First-principles data

- CaVAsBr in No. 25: DFT-PBEsol cell volume per atom 24.0 A^3/atom
- half-Heusler NbFeSb: DFT-PBE cell volume per atom 17.6 A^3/atom
- AgTaO₃ (silver tantalum oxide) in No. 221: DFT-PBEsol cell volume per atom 12.4 A^3/atom; vs lab value: AgTaO3 (R3c): volume = 12.10 Å³/atom (diffraction)
- CaZrAs₂ (calcium zirconium arsenide) in No. 166: DFT-PBE cell volume per atom 23.2 A^3/atom
- AlB₃As₄ in No. 44: PBE+D4 (remark: doubtful: it relaxed to a cell whose proportions differ from the given one's by over 8%) cell volume per atom 19.3 A^3/atom
- HfWO₅ (hafnium tungsten oxide) in No. 31, +2% equibiaxial strain in (010): PET-OMat-S (machine-learned potential) (remark: doubtful) cell volume per atom 15.1 A^3/atom
- Al₂NP in No. 38: PET-OMat-S+D3(BJ) (machine-learned potential) (remark: doubtful: it relaxed to a cell whose proportions differ from the given one's by over 8%) cell volume per atom 15.4 A^3/atom
- Cd₃S₂Se in No. 156: Stillinger-Weber (force field) cell volume per atom 25.8 A^3/atom
- Ta₂PdS₆ (tantalum palladium sulfide) in No. 12, uniaxially strained by -1.5% along [010]: PBE+D3(BJ) cell volume per atom 18.5 A^3/atom; vs lab value: unstrained Ta2PdS6 (C2/m): volume = 19.25 Å³/atom (diffraction)
- rock-salt KBr in Fm-3m, at 2 GPa: PBE+D3(BJ) cell volume per atom 32.0 A^3/atom; vs lab value: KBr (Fm-3m) at ambient pressure: volume = 35.69 Å³/atom (diffraction)
- Mg-Cu-Bi compound Mg₃Cu₃Bi₄ in No. 215: DFT-PBE cell volume per atom 27.5 A^3/atom
- Ga₃Al₃As₃Bi₂Sb in No. 8: DFT-PBE cell volume per atom 27.7 A^3/atom
- Ti₂AlC MAX phase in No. 194: MACE-MPA-0 (machine-learned potential) cell volume per atom 13.8 A^3/atom
- Li₄BN₂Cl in No. 123: DFT-PBEsol cell volume per atom 17.1 A^3/atom
- Mn-Ru-Pd compound MnRuPd₂ in No. 47: PET-OMat-S (machine-learned potential) (remark: not the ground state) cell volume per atom 14.6 A^3/atom
- Cd₅S₃SeTe in No. 44: DFT-PBEsol cell volume per atom 27.2 A^3/atom
- V₂W₃C₂N₃ in No. 6: AM05 cell volume per atom 9.5 A^3/atom
- ordered Ta₀.₂₅Nb₀.₇₅S₂ in No. 10: PBE+D3(BJ) cell volume per atom 19.0 A^3/atom
- tetragonal AgI in P4/nmm, +3% biaxial strain in the (001) plane: SevenNet-0+D3(BJ) (machine-learned potential) cell volume per atom 30.0 A^3/atom; vs lab value: unstrained AgI (P6mm): volume = 34.45 Å³/atom (diffraction)
- V in Im-3m, at 10 GPa: SCAN cell volume per atom 12.7 A^3/atom; vs lab value: V (Im-3m) at ambient pressure: volume = 13.72 Å³/atom (diffraction)
- Cd₂HgS₂Se in No. 156: Stillinger-Weber (force field) cell volume per atom 25.9 A^3/atom
- B1 NaF: r2SCAN+D4 cell volume per atom 11.9 A^3/atom; vs lab value: volume = 12.49 Å³/atom (341 K, diffraction)
- K₂TiMoO₆ (potassium titanium molybdenum oxide) in No. 123: DFT-PBEsol cell volume per atom 11.9 A^3/atom
- HfZr₂SiO₈ in No. 12: MS2 cell volume per atom 11.3 A^3/atom
- RbO₄I in No. 216: AM05 cell volume per atom 25.3 A^3/atom; vs lab value: RbO4I (I41/a): volume = 19.04 Å³/atom (diffraction)
- CsK in Pm-3m, -3% biaxial strain in the (001) plane: PET-OMat-S (machine-learned potential) cell volume per atom 93.7 A^3/atom
- Rb in Im-3m: DFT-PBEsol cell volume per atom 86.0 A^3/atom; vs lab value: volume = 88.14 Å³/atom (77 K, diffraction)
- Bi-Pd compound BiPd in No. 194: DFT-PBE cell volume per atom 23.2 A^3/atom; vs lab value: volume = 22.04 Å³/atom (diffraction)
- Bi₂ScFeO₆ (bismuth scandium iron oxide) in No. 146: SevenNet-l3i5 (machine-learned potential) cell volume per atom 13.4 A^3/atom
- Li2TaNbO6 in R-3: SevenNet-l3i5 (machine-learned potential) cell volume per atom 11.0 A^3/atom
- Li₄TeO₅ in No. 2: MACE-MPA-0 (machine-learned potential) cell volume per atom 9.6 A^3/atom; vs lab value: volume = 9.12 Å³/atom (diffraction)
- ordered Mg₀.₄Zn₀.₆S in No. 160, -1.5% equibiaxial strain in (0001): DFT-PBEsol cell volume per atom 20.1 A^3/atom